DFT results

With DFT (PBE), we obtain for Ca$_2$ZnGe$_3$H$_2$ (space group #6) (ε$_{biax}$ = +1.6% in the (100) plane, all other strains zero) a density of states within about 0.2 eV of the Fermi energy of 0.038 states/eV per atom, a ΔE vs. the undeformed cell of 3.810 meV atom⁻¹ and an average in-plane normal stress (+ tensile, − compressive) of 2.354 GPa.

With DFT-LDA, we obtain for PbZnTe$_2$ (space group #187) (remark: doubtful: it includes the strain energy of another functional's geometry) a ΔE$_f$ of -0.10 eV/atom.

Calculations on Cr3Si (space group Pm-3n) with DFT-LDA yield a volume per atom of 10.8 A^3/atom. In the lab, it shows a volume of 11.81 Å³/atom (diffraction).

With PBE+U, we obtain for Na$_2$Mn$_5$O$_{10}$ (space group #2) a ΔE$_f$ of -1.96 eV/atom.

Calculations on Pb$_2$MgSe$_2$Te (space group #164) (+1.6% [0001] uniaxial strain) with DFT (PBEsol) (remark: doubtful: the gap is so narrow that the bands may be inverted) yield a CBM effective mass of 0.20 m_e.

With rev-vdW-DF2, we obtain for Re4S5SeTe2 (space group P3m1) a density of states within about 0.4 eV of the Fermi energy of 0.751 states/eV per atom.

Calculations on HfZrGe$_2$S$_8$ (space group #89) with DFT (PBE) yield a density of states within about 0.4 eV of the Fermi energy of 0.096 states/eV per atom.

With DFT-LDA, we obtain for Pb$_2$HfZrO$_6$ (space group #99) (+2% isotropic strain within the (100) plane) (remark: doubtful) a directionally averaged hole effective mass (harmonic mean) of 0.590 m_e.

With BLYP, we obtain for CuAsF$_4$ (space group #65) (8 GPa) a density of states within about 0.2 eV of the Fermi energy of 0.481 states/eV per atom and a maximum local spin moment of 0.000 Bohr magnetons.

With DFT (PBEsol), we obtain for wurtzite InP (space group P63mc) (+4.5% uniaxial strain along [0001], other dimensions held) a lowest ω$_{opt}$(Γ) (< 0 if imaginary) of 55.76 cm^-1.

With PBE+U, we obtain for Zn$_2$Fe$_2$Ta$_2$O$_9$ (space group #5) a maximum local spin moment of 3.750 Bohr magnetons.

With r2SCAN meta-GGA, we obtain for InF$_3$ (space group #167) a CBM effective mass of 0.50 m_e.

With MACE-MPA-0 (machine-learned potential), we obtain for BaAl$_2$HfO$_6$ (space group #155) a volume per atom of 11.2 A^3/atom.

With r2SCAN meta-GGA, we obtain for ZrTa$_2$C$_3$ (space group #11) a ΔE$_f$ of -0.88 eV/atom.

Calculations on AuCu$_3$Sn$_4$ (space group #12) (-2.25% isotropic strain within the (001) plane) with PET-MAD-S 1.6 (machine-learned potential) yield a ΔE vs. the undeformed cell of 8.531 meV atom⁻¹ and an average in-plane normal stress (+ tensile, − compressive) of -3.149 GPa.

With PET-OMat-S (machine-learned potential), we obtain for Ti$_3$Ta$_3$C$_4$Si$_2$ (space group #156) a C44 of 153.2 GPa.